Task: estimate the PBE result for ordered Cd0.6Zn0.4O (R-3m) (remark: doubtful).
Answer: density of states within about 0.2 eV of the Fermi level 0.021 states/eV per atom

Q: What does PBEsol give for ordered Zr0.5Ti0.5Si0.5Ge0.5 (Pmmm)?
A: The density of states within about 0.2 eV of the Fermi level is 0.540 states/eV per atom.

Task: estimate the LDA result for CdI2-type IrTe2.
Answer: density of states within about 0.2 eV of the Fermi level 0.587 states/eV per atom and mean Fermi velocity 5.877 10⁵ m/s

Q: What does LAK give for vacancy-ordered double perovskite Rb2WCl6?
A: The density of states within about 0.2 eV of the Fermi level is 1.210 states/eV per atom.

Q: What does LDA give for a 2D sheet of HfSnSe10?
A: The density of states within about 0.2 eV of the Fermi level is 0.174 states/eV per atom.

Q: What does PBEsol give for ordered PdGe0.4Si0.6 (C2/m)?
A: The density of states within about 0.2 eV of the Fermi level is 0.340 states/eV per atom.

Q: What does PBEsol give for Ni3Al4 (C2/m) (+1% uniaxial strain along [010], other dimensions held)?
A: The density of states within about 0.2 eV of the Fermi level is 0.499 states/eV per atom.

Q: What does PBE give for HfZr2TaSi4 (Pmmm) (at 1.5 GPa)?
A: The density of states within about 0.2 eV of the Fermi level is 0.490 states/eV per atom.

Q: What does r2SCAN give for MnP-type PdSi (Pnma) ((010) biaxial strain, ε = +0.8%)?
A: The density of states within about 0.2 eV of the Fermi level is 0.237 states/eV per atom.

Q: What does PBEsol give for HfZr2Ni3Al3 (Amm2) ((001) biaxial strain, ε = +4.5%)?
A: The density of states within about 0.2 eV of the Fermi level is 0.579 states/eV per atom.

Q: What does LDA give for Ta2WS6 (Cm) ((001) biaxial strain, ε = -1%)?
A: The density of states within about 0.2 eV of the Fermi level is 0.542 states/eV per atom.

Q: What does rev-vdW-DF2 give for FeSe (P4/nmm) ((001) biaxial strain, ε = -1.5%) (remark: doubtful)?
A: The density of states within about 0.2 eV of the Fermi level is 0.784 states/eV per atom, the mean Fermi velocity is 2.450 10⁵ m/s, the energy relative to the unstrained cell is 4.167 meV/atom and the mean in-plane stress, positive in tension is -2.362 GPa.

Task: estimate the PBEsol result for TaNb2CP2 (Cm).
Answer: density of states within about 0.2 eV of the Fermi level 0.616 states/eV per atom

Q: What does PBE give for Ba2CuS3 (P-6) (at 3 gigapascals) (remark: doubtful: the average over energy may be far from the value at the Fermi level itself, and can even change the other way)?
A: The density of states within about 0.2 eV of the Fermi level is 0.666 states/eV per atom and the spin polarisation near the Fermi level is -33.50 %.

Q: What does r2SCAN give for TaSbS5 (I4mm)?
A: The density of states within about 0.2 eV of the Fermi level is 0.425 states/eV per atom.

Task: estimate the PBEsol result for rock-salt NbC (Fm-3m).
Answer: density of states within about 0.2 eV of the Fermi level 0.360 states/eV per atom, mean Fermi velocity 8.177 10⁵ m/s, shear modulus (Hill average) 214.3 GPa, Young's modulus (Hill average) 526.0 GPa, elastic constant C11 715.3 GPa and elastic constant C12 124.4 GPa
Measurements on NbC (Fm-3m) find a shear modulus of 198 GPa (room-temperature experiment of Brown et al. 1966), a Young's modulus of 580 GPa, a C11 of 620 GPa (rock salt, single crystal) and a C12 of 200 GPa (rock salt, single crystal).

Q: What does SCAN give for Ni3Co4 (I4/mmm)?
A: The density of states within about 0.2 eV of the Fermi level is 0.782 states/eV per atom, the spin polarisation near the Fermi level is -62.45 % and the largest spin moment on one atom is 1.901 μB.

Q: What does rSCAN give for AuInAsI (P3m1)?
A: The density of states within about 0.2 eV of the Fermi level is 0.511 states/eV per atom and the mean Fermi velocity is 4.975 10⁵ m/s.

Task: estimate the rSCAN result for NbMoGe2Si2 (F222) (uniaxial [100] strain of -2.25%).
Answer: density of states within about 0.2 eV of the Fermi level 0.407 states/eV per atom

Task: estimate the LDA result for HfN (P63/mmc).
Answer: density of states within about 0.2 eV of the Fermi level 0.248 states/eV per atom

Q: What does PBEsol give for ZrW2MoN4 (P2/m) ((001) biaxial strain, ε = -2%)?
A: The density of states within about 0.2 eV of the Fermi level is 0.401 states/eV per atom, the energy relative to the unstrained cell is 19.76 meV/atom and the mean in-plane stress, positive in tension is -15.56 GPa.

Task: estimate the PBE result for CrPAs (C2/m).
Answer: density of states within about 0.2 eV of the Fermi level 0.311 states/eV per atom

Task: estimate the PBEsol result for YbIn2Sb2 (P-3m1) (remark: doubtful).
Answer: density of states within about 0.2 eV of the Fermi level 0.500 states/eV per atom

Task: estimate the PBE result for CoAgSi2 (Pmn21) (at the lattice parameters of CoCuSi2).
Answer: density of states within about 0.2 eV of the Fermi level 0.339 states/eV per atom